| crystal | space group | system | measured | functional | remark | result |
|---|---|---|---|---|---|---|
| ε-FeSi | P213 | +2.4% uniaxial strain along [001] | - | r2SCAN | - | strain-induced change in total energy 6.615 meV atom⁻¹; uniaxial stress (+ tensile, − compressive) 8.187 GPa |
| Be2ZnF6 | C222 | +0.8% biaxial strain in the (001) plane | - | r2SCAN | - | maximum first-shell Be–neighbour separation r$_{max}$ 1.550 Å; ε$_⊥$ (normal to the (001) plane) -1.139 % |
| copper iron hydride (Cu$_2$FeH$_6$) | Fm$\bar{3}$m | - | - | r2SCAN | - | DOS within ~0.2 eV of E$_F$ 0.393 states/eV per atom; spin polarization near the Fermi level -71.03 %; largest local spin magnetic moment μ$_{spin}$ 1.364 μ_B |
| IrAl2 | Fm-3m | - | - | PBEsol | - | cell volume per atom 16.6 Å³ per atom |
| Li$_4$PbSe$_2$I$_2$ | P4/mmm | - | - | PBE | - | directionally averaged hole effective mass (harmonic mean) 0.952 m₀; Voigt–Reuss–Hill shear modulus 11.35 GPa; Young's modulus E in the Hill approximation 29.29 GPa; elastic constant C$_{11}$ 41.55 GPa; elastic constant C$_{12}$ 18.02 GPa |
| CdSnS2 | P4mm | at 2 GPa | - | RPBE | - | calculated E$_g$ 0.00 eV |
| titanium zirconium oxide (TiZrO$_4$) | I$\bar{4}$m2 | keeping the HfZrO$_4$ lattice | - | PBE | - | mean NN distance 2.056 Å; mean bond length between the Ti site and its 6 nearest neighbours 2.052 Å |
| lead zirconium titanium oxide (Pb$_2$ZrTiO$_6$) | R3m | biaxially strained by +0.5% in the (0001) plane | - | mBJ | - | directionally averaged hole effective mass (harmonic mean) 0.758 m₀ |
| SnSi3O8 | Fmm2 | - | - | PBE | - | calculated minimum vertical band gap 3.587 eV |
| calcium lead tungsten oxide (CaPbW$_2$O$_8$) | I$\bar{4}$ | under 15 GPa pressure | - | PBEsol | - | cell volume per atom 12.0 Å³ per atom |
| NiCu$_4$ intermetallic | R$\bar{3}$m | uniaxial strain ε = +1.2% along [0001] | - | AM05 | - | DOS within ~0.2 eV of E$_F$ 0.470 states/eV per atom |
| HfMoSeTe$_3$ | P3m1 | biaxially strained by +2% in the (0001) plane | - | rev-vdW-DF2 | - | cell volume per atom 26.9 Å³ per atom |
| Ba$_2$MgCl$_4$I$_2$ | I4/mmm | under 1 GPa pressure | - | PBEsol | - | cell length a 7.792 Å; c 10.30 Å; D$_{calc}$ 3.689 g/cc; mean NN distance 2.649 Å; minimum first-shell coordination distance d$_{min}$ of Mg 2.363 Å; maximum first-shell Mg–neighbour separation r$_{max}$ 2.363 Å |
| tantalum niobium tungsten carbide (Ta$_2$NbW$_2$C$_5$) | C2/m | uniaxial strain ε = -0.75% along [001] | - | PBEsol | - | cell volume per atom 10.6 Å³ per atom |
| scandium aluminum nitride (Sc$_5$AlN$_6$) | C2/m | biaxially strained by +0.8% in the (001) plane | - | PBE | - | strain-induced change in total energy 1.642 meV atom⁻¹; mean biaxial stress (tension positive) 3.174 GPa |
| indium gallium arsenide (In$_2$GaAs$_3$) | P3m1 | - | - | rSCAN | - | cell volume per atom 26.6 Å³ per atom |
| barium osmium cadmium carbide (Ba$_2$OsCdC$_6$) | Fm$\bar{3}$m | - | - | PBE | - | DOS within ~0.2 eV of E$_F$ 0.594 states/eV per atom |
| zinc indium selenide (ZnIn$_2$Se$_4$) | C2 | - | ZnIn2Se4 (phase not stated): band gap = 1.82 eV (single crystal, photoelectric measurements) | PBEsol | - | calculated E$_g$ 0.92 eV |
| WS2 | - | sheet, on the lattice of WSe2 | - | LAK | - | frequency of the lowest Γ-point optical mode (negative values denote imaginary frequencies) 277.5 cm⁻¹ |
| Cu2InAlO4 | C2/m | - | - | PBE | - | frequency of the lowest Γ-point optical mode (negative values denote imaginary frequencies) 104.2 cm⁻¹ |
| hexagonal-diamond Ge | P6$_3$/mmc | biaxially strained by +1.2% in the (10$\bar{1}$0) plane | unstrained Ge (4-layer polytype, P63/mmc): highest zone-centre phonon = 299 cm⁻¹ (powder, Raman) | PBEsol | without LO-TO splitting | ω$_{max}$(Γ) 283 cm⁻¹ |
| CdCl2-type NiCl$_2$ | - | under 3 GPa pressure | - | LDA | - | net magnetization 0.67 Bohr magnetons per atom |
| Ag$_7$In$_3$ intermetallic | P3m1 | biaxially strained by -1.5% in the (0001) plane | - | PBE+D3(BJ)+SOC | - | calculated E$_g$ 0.00 eV |
| KSrCO3F | P-6m2 | +1.5% uniaxial strain along [0001] | unstrained KSrCO3F (P-6m2): optical gap = 6.36 eV (single crystal, UV transmission cut-off wavelength) | r2SCAN | - | calculated E$_g$ 4.68 eV |
| ScAuZn intermetallic | Cmcm | - | - | r2SCAN+rVV10 | - | DOS within ~0.2 eV of E$_F$ 0.379 states/eV per atom |
| potassium strontium arsenide (K$_5$Sr$_2$As$_3$) | I4/mmm | - | - | MACE-MPA-0 (machine-learned potential) | - | frequency of the lowest Γ-point optical mode (negative values denote imaginary frequencies) 39.26 cm⁻¹ |
| stishovite (SiO$_2$) | - | under 9 GPa pressure | - | PBE | doubtful: it includes the strain energy of another functional's geometry | enthalpy relative to the P3121 phase -59.79 meV atom⁻¹ |
| tantalum vanadium sulfide (TaVS$_5$) | Cmmm | - | - | LAK | doubtful: it includes the strain energy of another functional's geometry | ΔH$_f$ -0.51 eV atom⁻¹ |
| HfZrVNb2N5 | Imm2 | - | - | SevenNet-l3i5 (machine-learned potential) | without LO-TO splitting | ω$_{max}$(Γ) 577 cm⁻¹ |
| W$_2$GeSi$_3$ | C2/m | uniaxial strain ε = +1.5% along [100] | - | PBEsol | - | maximum first-shell W–neighbour separation r$_{max}$ 2.692 Å; average transverse strain -0.245 % |
| HfPtSe4 | C2/m | -2% biaxial strain in the (100) plane | - | r2SCAN+rVV10 | - | cell volume per atom 23.3 Å³ per atom |
| SnSSe | - | sheet | - | HSE06 | - | IP 6.74 eV |